Computed values

| Crystal | Space group | Case | Method | Remark | Result | measured |
|---|---|---|---|---|---|---|
| W2MoReTe8 | #6 | (001)-plane biaxial strain: +0.8% | DFT-PBE | - | density of states within about 0.4 eV of the Fermi level 0.395 states/eV per atom | - |
| HfZr3Si8 | Amm2 | on the lattice of HfTi3Si8 | DFT-PBE | - | density of states within about 0.4 eV of the Fermi level 0.215 states/eV per atom | - |
| Fe3Co10Pd | #156 | - | DFT-r2SCAN | - | density of states within about 0.4 eV of the Fermi level 0.849 states/eV per atom; spin polarisation near the Fermi level -69.12 %; largest spin moment on one atom 2.761 μB | - |
| Be12Fe | #139 | - | DFT (LDA) | - | density of states within about 0.4 eV of the Fermi level 0.216 states/eV per atom | - |
| NbV4Si3 | #140 | (001)-plane biaxial strain: +3.6% | DFT-PBEsol | - | density of states within about 0.4 eV of the Fermi level 0.786 states/eV per atom; energy relative to the unstrained cell 45.15 meV/atom; mean in-plane stress, positive in tension 14.17 GPa | - |
| Nb2WMoSe8 | Pmm2 | - | PBE+D3(BJ) | - | density of states within about 0.4 eV of the Fermi level 0.477 states/eV per atom | - |
| TiNb2MoCo8 | #115 | +2% biaxial strain parallel to (100), zero out-of-plane strain | DFT-PBE | - | density of states within about 0.4 eV of the Fermi level 1.613 states/eV per atom; spin polarisation near the Fermi level -17.69 %; largest spin moment on one atom 0.802 μB; mean in-plane stress, positive in tension 8.674 GPa | - |
| Mg17La2 | P63/mmc | -3% biaxial strain in the (11-20) plane, other dimensions held | DFT-PBE | - | density of states within about 0.4 eV of the Fermi level 0.445 states/eV per atom; energy relative to the unstrained cell 14.29 meV/atom; mean in-plane stress, positive in tension -3.290 GPa | - |
| TaNbN2 | #156 | - | DFT-r2SCAN | - | density of states within about 0.4 eV of the Fermi level 0.270 states/eV per atom | - |
| NaCd13 | #226 | - | revPBE+D3 | doubtful | density of states within about 0.4 eV of the Fermi level 0.222 states/eV per atom | - |
| thiospinel Co3S4 | - | +2% biaxial strain parallel to (001), zero out-of-plane strain | DFT-PBE | - | density of states within about 0.4 eV of the Fermi level 0.718 states/eV per atom; energy relative to the unstrained cell 9.755 meV/atom; mean in-plane stress, positive in tension 5.434 GPa | - |
| Ta5MoC3N3 | #156 | +2% strain along the [11-20] axis, no transverse cell relaxation | revPBE | - | density of states within about 0.4 eV of the Fermi level 0.365 states/eV per atom | - |
| SbB5N6 | #38 | - | r2SCAN+D3(BJ) | doubtful | density of states within about 0.4 eV of the Fermi level 0.218 states/eV per atom | - |
| CuAu-I-type MnPt | - | +3% biaxial strain parallel to (001), zero out-of-plane strain | RPBE | doubtful: the run may have ended in a false, metastable or unconverged electronic or spin state | density of states within about 0.4 eV of the Fermi level 0.485 states/eV per atom; largest spin moment on one atom 3.603 μB | unstrained MnPt (P4/mmm): ordered moment = 4.3 μB (powder, for Mn, 295 K, neutron diffraction) |
| Hf3Nb5N8 | #25 | - | DFT-PBEsol | - | density of states within about 0.4 eV of the Fermi level 0.305 states/eV per atom | - |
| Cr2WMoN4 | #156 | ordered P3m1 structure with 4% unlike-atom pairs | DFT (LDA) | - | density of states within about 0.4 eV of the Fermi level 0.594 states/eV per atom | - |